Simulation summary

LaYCu<sub>4</sub>H (P-6m2, No. 187) was studied in DFT-r2SCAN, where its V/N equals 17.1 A^3/atom. NaScO2 (C2/c) was studied in DFT-r2SCAN, where its V/N equals 11.3 A^3/atom. Measurements on NaScO2 (R-3m) find a volume of 11.77 Å³/atom (diffraction). Within r2SCAN+D4, ZnAlSbI (P-3m1, No. 164) is found to have a V/N of 31.6 A^3/atom. Within DFT-PBE, BaIr<sub>2</sub>Si<sub>2</sub> (I4/mmm, No. 139) is found to have a V/N of 20.6 A^3/atom. TiTeSe (P3m1, No. 156) was studied in r2SCAN+D4, where its V/N equals 25.1 A^3/atom. Within r2SCAN+rVV10, CsSn<sub>2</sub>Br<sub>5</sub> (I4/mcm, No. 140) is found to have a V/N of 33.8 A^3/atom. In the lab, it shows a volume of 34.36 Å³/atom (diffraction). Ti3As2S6 (R-3m) was studied in r2SCAN+rVV10, where its V/N equals 20.1 A^3/atom. Within r2SCAN+rVV10, Li3TcO5 (Pc) is found to have a V/N of 10.2 A^3/atom. Within DFT-r2SCAN, Er<sub>2</sub>NiSb<sub>2</sub> (P-4m2, No. 115) is found to have a V/N of 24.0 A^3/atom. Within DFT-r2SCAN, UOS (P4/nmm) is found to have a V/N of 16.7 A^3/atom. Measurements on UOS (P4/nmm) find a volume of 16.43 Å³/atom (100 K, diffraction). Within r2SCAN+rVV10, Ag<sub>2</sub>ZnTiO<sub>4</sub> (C2/m, No. 12) is found to have a V/N of 12.4 A^3/atom. Within DFT-r2SCAN, Ra<sub>5</sub>Cl<sub>2</sub>F<sub>8</sub> (R3m, No. 160) is found to have a V/N of 22.3 A^3/atom. Within DFT-r2SCAN, BaLa<sub>2</sub>Al<sub>2</sub>Si<sub>2</sub> (Immm, No. 71) is found to have a V/N of 27.7 A^3/atom. Within DFT-r2SCAN, Cs<sub>20</sub>K<sub>6</sub>Si<sub>6</sub>O<sub>25</sub> (R-3, No. 148) (spin polarization neglected) is found to have a V/N of 24.6 A^3/atom. Within DFT-HSE06, KCuH2 (I-42d) is found to have a V/N of 13.7 A^3/atom. Within DFT-r2SCAN, Sr4Ti3GeO12 (Im-3m) is found to have a V/N of 11.7 A^3/atom. CoBe (Pm-3m, No. 221) was studied in DFT-r2SCAN, where its V/N equals 8.5 A^3/atom. In experiments on CoBe (Pm-3m), the volume is 8.85 Å³/atom (diffraction). Within r2SCAN+rVV10, PdH (palladium hydride) (Fm-3m, No. 225) is found to have a V/N of 8.5 A^3/atom. Experimentally, PdH (Fm-3m) has a volume of 8.12 Å³/atom (diffraction). Within DFT-r2SCAN, BaTiF<sub>6</sub> (barium hexafluorotitanate) (R-3m, No. 166) is found to have a V/N of 14.3 A^3/atom. NaSbF<sub>6</sub> (sodium hexafluoroantimonate) (Fm-3m, No. 225) was studied in DFT-r2SCAN, where its V/N equals 18.1 A^3/atom. Experiment gives NaSbF6 (Fm-3m) a volume of 17.13 Å³/atom (diffraction). MgNiO<sub>3</sub> (R-3, No. 148) was studied in r2SCAN+U, where its V/N equals 9.3 A^3/atom. CoMnSbO6 (C2) was studied in r2SCAN+U, where its V/N equals 10.3 A^3/atom. PtTe (R-3m, No. 166) was studied in r2SCAN+D4, where its V/N equals 23.9 A^3/atom. Experimentally, it has a volume of 22.65 Å³/atom (diffraction). Within r2SCAN+rVV10, Ti<sub>2</sub>IrAu<sub>2</sub> (I4/mmm, No. 139) (spin polarization neglected) is found to have a V/N of 16.0 A^3/atom. Ba2ScAlSiO7 (P21/m) was studied in DFT-r2SCAN, where its V/N equals 14.5 A^3/atom. orthorhombic Ca2Si (Pnma) was studied in r2SCAN+rVV10, where its V/N equals 27.2 A^3/atom. Dy<sub>3</sub>RuPt<sub>2</sub>Sn<sub>3</sub> (P-62m, No. 189) was studied in DFT-r2SCAN, where its V/N equals 21.2 A^3/atom. Within DFT-PBE, Cs<sub>3</sub>Cu<sub>8</sub>Se<sub>6</sub> (C2/m, No. 12) is found to have a V/N of 23.2 A^3/atom. As measured, it has a volume of 22.98 Å³/atom (diffraction). Within DFT-r2SCAN, L12 trinickel aluminide is found to have a V/N of 11.0 A^3/atom. HeTi8 (P3m1) (no spin) was studied in DFT-r2SCAN, where its V/N equals 16.3 A^3/atom. Al<sub>2</sub>Ti<sub>5</sub>N<sub>3</sub> (R-3m, No. 166) was studied in DFT-r2SCAN, where its V/N equals 12.3 A^3/atom. Within r2SCAN+rVV10, TlBO3 (R-3c) is found to have a V/N of 11.4 A^3/atom.